Simulation summary

Q: What does HISS give for In5GaAs4Sb2 (C222)?
A: The calculated band gap is 0.6 eV.

Q: What does PBEsol+SOC give for Pd$_{5}$FeV$_{2}$ (#139) (same cell size and shape as Co$_{2}$FePd$_{5}$)?
A: The magnetic moment is 0.5 μB per atom.

Q: What does r²SCAN give for AlIn2GaO6 (P-6m2)?
A: The lowest optical phonon at the zone centre (negative if imaginary) is 91.57 cm⁻¹ and the lattice thermal conductivity along the c axis at 300 K is 19.12 W/(m K).

Q: What does LDA give for K2Li3I5 (C2/m)?
A: The formation energy is -1.7 eV per atom.

Task: estimate the r2SCAN+SOC result for ZrRhPdAu (Pmmm) (-0.8% uniaxial strain along [010]).
Answer: volume 16 Å³ per atom

Task: estimate the PBEsol+U result for ordered K$_{0.5}$Na$_{0.5}$Mg$_{0.25}$Zn$_{0.75}$P (#42) (uniaxially strained by +3% along [100]).
Answer: energy relative to the unstrained cell 4.100 meV/atom and uniaxial stress, positive in tension 2.110 GPa

Q: What does GGA-PBEsol give for Mg$_{2}$SrAs$_{2}$ (#164)?
A: The volume is 25 Å³ per atom.

Q: What does LDA give for NSe2 (Im-3) (remark: without LO-TO splitting)?
A: The highest zone-center phonon is 982 cm⁻¹.

Q: What does PBE0 give for ordered CuIn$_{0.5}$Ga$_{0.5}$Te$_{2}$ (#82) (+0.75% equibiaxial strain in (110))?
A: The calculated smallest direct gap is 1.639 eV.
When CuIn0.5Ga0.5Te2 (alloy, I-42d) is measured, the band gap is 1.27 eV (film, optical absorption).

Task: estimate the GGA-PBEsol result for Tl$_{2}$CaBr$_{4}$ (#12).
Answer: bulk modulus 13 GPa

Task: estimate the r²SCAN result for AgNb$_{2}$Ta$_{3}$ (#123).
Answer: resistivity from phonons at 300 K (in the basal plane) 28.51 μΩ cm, resistivity from phonons at 300 K (along c) 61.64 μΩ cm, electron-phonon coupling constant λ 0.873 and electrons' mean free path at 300 K 3.111 nm

Task: estimate the SOGGA result for AlZnPdRh (#99) (remark: without LO-TO splitting).
Answer: highest zone-center phonon 339 cm⁻¹

Q: What does HSE06 give for ordered RbNaSe$_{0.5}$Te$_{0.5}$ (#99)?
A: The calculated smallest direct gap is 2.743 eV.

Q: What does HSEsol give for Ag$_{3}$NaRb$_{2}$Cs$_{2}$S$_{4}$ (#42)?
A: The calculated smallest direct gap is 2.028 eV.

Q: What does GGA-PBEsol give for half-Heusler IrTiSb?
A: The volume is 19 Å³ per atom.

Task: estimate the GGA-PBEsol result for CuAgO$_{2}$ (#53).
Answer: density 6.858 g/cm³, mean distance to the nearest neighbour 1.962 Å, lattice constant a 5.183 Å and shortest distance from Ag to another atom 2.164 Å